Computed values

[PBEsol] TiVO4 (I41md), +1.5% biaxial strain in the (001) plane: unit cell dimension a = 6.540 Å, lattice parameter c = 5.740 Å, mass density = 4.404 g/cm^3, average nearest-neighbor distance = 1.858 Å, shortest center-to-vertex distance in the O coordination polyhedron = 1.845 Å, d_max from O to its first coordination shell = 2.051 Å
[r2SCAN] orthorhombic Ag3Sb (Pmm2, No. 25), +0.8% uniaxial strain along [100]: unit cell dimension a = 3.215 Å, lattice constant b = 4.696 Å, lattice parameter c = 5.224 Å, mass density = 9.378 g/cm^3, average nearest-neighbor distance = 2.919 Å, shortest center-to-vertex distance in the Sb coordination polyhedron = 2.958 Å [observed: Ag3Sb (Pmm2): a = 3.008, b = 4.828, c = 5.214 Å (diffraction, on the paper's own axes); unstrained Ag3Sb (dyscrasite, Pmm2): density 9.74 g/cm³]
[PBEsol] cubic TiPbO3: unit cell dimension a = 3.918 Å, mass density = 8.367 g/cm^3, average nearest-neighbor distance = 2.121 Å [observed: a = 3.97 Å (cubic); TiPbO3 (tetragonal, P4mm): density 7.94 g/cm³ (calculated from crystal structure)]
[rev-vdW-DF2] trigonal GeBi3SbTe7 (P3m1, No. 156), +1.5% biaxial strain in the (0001) plane: unit cell dimension a = 4.433 Å, lattice parameter c = 23.46 Å, mass density = 7.129 g/cm^3, average nearest-neighbor distance = 3.085 Å, shortest center-to-vertex distance in the Ge coordination polyhedron = 3.031 Å, d_max from Ge to its first coordination shell = 3.043 Å
[PBEsol] monoclinic Ge9Si7 (Pm, No. 6): unit cell dimension a = 6.787 Å, lattice constant b = 3.927 Å, lattice parameter c = 12.87 Å, mass density = 4.116 g/cm^3, average nearest-neighbor distance = 2.385 Å, β angle of the conventional unit cell = 90.02 deg
[r2SCAN] rhombohedral Zn4MgS5 (R3m, No. 160), -1.2% uniaxial strain along [11-20]: unit cell dimension a = 3.845 Å, lattice parameter c = 47.33 Å, mass density = 3.698 g/cm^3, average nearest-neighbor distance = 2.340 Å, shortest center-to-vertex distance in the Zn coordination polyhedron = 2.330 Å, d_max from Zn to its first coordination shell = 2.350 Å
[r2SCAN] trigonal ZrTi2CN2 (P3m1, No. 156), +1% uniaxial strain along [1-100]: unit cell dimension a = 3.138 Å, lattice parameter c = 7.584 Å, mass density = 5.863 g/cm^3, average nearest-neighbor distance = 2.170 Å, shortest center-to-vertex distance in the C coordination polyhedron = 2.159 Å, d_max from C to its first coordination shell = 2.270 Å
[PBE] Ge7Si3 (R3m): unit cell dimension a = 4.012 Å, lattice parameter c = 49.06 Å, mass density = 4.316 g/cm^3, average nearest-neighbor distance = 2.434 Å, shortest center-to-vertex distance in the Si coordination polyhedron = 2.365 Å, d_max from Si to its first coordination shell = 2.448 Å
[PBEsol] tetragonal AgTi2 (I4/mmm, No. 139), +1% biaxial strain in the (001) plane: unit cell dimension a = 2.928 Å, lattice parameter c = 11.70 Å, mass density = 6.742 g/cm^3, average nearest-neighbor distance = 2.807 Å, shortest center-to-vertex distance in the Ag coordination polyhedron = 2.881 Å, d_max from Ag to its first coordination shell = 2.928 Å [observed: unstrained AgTi2 (MoSi2 type (C11b), I4/mmm): a = 2.96, c = 11.85 Å (converted to the accepted unit cell)]
[PBEsol] trigonal PtCo2Fe3 (P-3m1, No. 164): unit cell dimension a = 4.044 Å, lattice parameter c = 5.036 Å, mass density = 11.19 g/cm^3, average nearest-neighbor distance = 2.435 Å, shortest center-to-vertex distance in the Co coordination polyhedron = 2.396 Å, d_max from Co to its first coordination shell = 2.978 Å
[PBEsol] hexagonal NbTaN2 (P-6, No. 174), +2% uniaxial strain along [0001]: unit cell dimension a = 5.162 Å, lattice parameter c = 5.896 Å, mass density = 11.05 g/cm^3, average nearest-neighbor distance = 2.074 Å, shortest center-to-vertex distance in the Nb coordination polyhedron = 2.168 Å, d_max from Nb to its first coordination shell = 2.174 Å
[PBE+D3(BJ)] Ga4TeSe3 (P3m1), at 1 GPa: unit cell dimension a = 3.834 Å, lattice parameter c = 31.57 Å, mass density = 5.316 g/cm^3, average nearest-neighbor distance = 2.481 Å, shortest center-to-vertex distance in the Se coordination polyhedron = 2.492 Å, d_max from Se to its first coordination shell = 2.497 Å
[PBE] cubic HfZnF6 (Fm-3m, No. 225): unit cell dimension a = 8.134 Å, mass density = 4.416 g/cm^3, average nearest-neighbor distance = 2.022 Å, shortest center-to-vertex distance in the Zn coordination polyhedron = 2.049 Å, d_max from Zn to its first coordination shell = 2.049 Å
[PBEsol] β-Si3N4 (P6_3/m, No. 176), at 3 GPa: unit cell dimension a = 7.616 Å, lattice parameter c = 2.908 Å, mass density = 3.189 g/cm^3, average nearest-neighbor distance = 1.735 Å, shortest center-to-vertex distance in the N coordination polyhedron = 1.732 Å, d_max from N to its first coordination shell = 1.740 Å [observed: Si3N4 (β, P63/m) at ambient pressure: a = 7.61, c = 2.91 Å, density 3200 kg/m³]
[PBE] Ba2ZrTiO6 (P4mm), -2.4% biaxial strain in the (001) plane: unit cell dimension a = 4.052 Å, lattice parameter c = 8.581 Å, mass density = 6.008 g/cm^3, average nearest-neighbor distance = 2.152 Å, shortest center-to-vertex distance in the Zr coordination polyhedron = 2.028 Å, d_max from Zr to its first coordination shell = 2.471 Å
[PBEsol] trigonal AgLaOS (P3m1, No. 156): unit cell dimension a = 4.135 Å, lattice parameter c = 5.783 Å, mass density = 5.718 g/cm^3, average nearest-neighbor distance = 2.393 Å, shortest center-to-vertex distance in the Ag coordination polyhedron = 2.399 Å, d_max from Ag to its first coordination shell = 2.665 Å [observed: AgLaOS (P4/nmm): density 6.3 g/cm³ (directly measured, not from X-ray cell, measured density)]